Computed values

CoPt (11-20) surface (R-3m, No. 166), 8.0 Å thick film
functional: DFT (r2SCAN)
magnetic moment: 1.21 μB per atom

EuO, (110) film, approx. thickness 9 Å, Gd instead of the outermost Eu
functional: hybrid DFT (HSE06)
magnetic moment: 3.70 μB per atom

NiFe (C2/m, No. 12)
functional: DFT (r2SCAN)
magnetic moment: 1.77 μB per atom
experimental value: Fe0.5Ni0.5 (alloy, Fm-3m): saturation moment per atom 1.56 μB (single crystal, 300 K, disordered, volume magnetization)

MnGaGe (P4/nmm)
functional: DFT (PBEsol)
magnetic moment: 0.69 μB per atom
experimental value: saturation moment per atom 0.553 μB (Cu2Sb type)

MnFeB2 (Pmc21, No. 26)
functional: DFT (PBE)
magnetic moment: 0.82 μB per atom
experimental value: MnFeB2 (alloy, Pnma): saturation moment per atom 0.6816 μB (magnetometry)

Fe5Co (Cmmm), (010) surface, 17.9 Å film
functional: BLYP
magnetic moment: 2.34 μB per atom

CuAl2O4 spinel
functional: WC
magnetic moment: 0.14 μB per atom

FeCo2Se4 (C2/m, No. 12)
functional: DFT (PBE)
magnetic moment: 0.33 μB per atom

YNi, (001) film, approx. thickness 11 Å, Cr instead of the outermost Ni
functional: DFT (PBE)
magnetic moment: 0.52 μB per atom

FeCo3, (001) film, approximately 8 Å thick, {111} in cubic notation, with manganese replacing the outermost iron
functional: DFT (PBEsol)
magnetic moment: 1.88 μB per atom

Fe2CoPt (001) surface (Cmcm, No. 63), 6.1 Å thick film
functional: DFT (r2SCAN)
magnetic moment: 2.18 μB per atom

Tl2VCS (11-20) surface (P-6m2, No. 187), 6.9 Å thick film
functional: DFT (r2SCAN)
magnetic moment: 0.20 μB per atom

CoPt2Ni (Pmmm), (110) surface, 6.4 Å film
functional: DFT (PBEsol)
magnetic moment: 0.87 μB per atom

MnTe2 (001) surface (Fd-3m, No. 227), 8.2 Å thick film
functional: DFT (PBE)
magnetic moment: 1.02 μB per atom

MgCuO2 (Pmn21), (100) surface, 8.3 Å film
functional: DFT (PBEsol)
magnetic moment: 0.05 μB per atom

B20 MnSi (P213), (001) surface, 4.5 Å film
functional: DFT (PBEsol)
magnetic moment: 1.07 μB per atom

Mn3Sn (P63/mmc)
functional: vdW-DF-C09
magnetic moment: 1.21 μB per atom

1T-FeCl2
functional: PW91
magnetic moment: 1.33 μB per atom
experimental value: FeCl2 (R-3m): saturation moment per atom 1.467 μB (single crystal, in a saturating field, 4.2 K, saturation magnetisation above the metamagnetic transition)

V2MnFe (110) surface (P4/mmm, No. 123), 8.0 Å thick film
functional: BLYP
magnetic moment: 0.08 μB per atom

FeCo2Ni (100) surface (I-4m2, No. 119), 7.0 Å thick film
functional: DFT (PBEsol)
magnetic moment: 1.71 μB per atom

Mn2FeCoNi12 (I4/mmm, No. 139)
functional: PBE+rVV10L
magnetic moment: 1.16 μB per atom

ordered MnGa0.5Al0.5 (110) surface (Pmmm, No. 47), 13.0 Å thick film
functional: DFT (r2SCAN)
magnetic moment: 1.50 μB per atom

L12 Fe3Ge
functional: DFT (r2SCAN)
magnetic moment: 1.94 μB per atom
experimental value: saturation moment per atom 1.65 μB (cubic L1_2 (ε1), 0 K)

LaMnSi (P4/nmm), (100) surface, 10.0 Å film
functional: AM05
magnetic moment: 0.57 μB per atom

TiCo (Pm-3m, No. 221)
functional: DFT (PBE)
remark: not the ground state
magnetic moment: 0.43 μB per atom

MnNiTe2 (R-3m, No. 166)
functional: AM05
remark: doubtful
magnetic moment: 0.82 μB per atom

ordered Mg0.5Zn0.5O, (001) film, approx. thickness 11 Å, Mn instead of the outermost Zn
functional: DFT (PBEsol)
magnetic moment: 0.49 μB per atom

Nd3InN (Pm-3m)
functional: r2SCAN+rVV10
magnetic moment: 2.13 μB per atom

FeCo2Ni2 (C2/m)
functional: DFT (PBE)
magnetic moment: 1.44 μB per atom

CoPd (001) surface (C2/m, No. 12), 4.4 Å thick film
functional: DFT (r2SCAN)
magnetic moment: 1.23 μB per atom

CrOCl (Pmmn, No. 59), sheet, 1L nanosheet
functional: HSEsol
magnetic moment: 1.00 μB per atom

InFe3O4Cl4, sheet
functional: HSE03
remark: not the ground state
magnetic moment: 1.25 μB per atom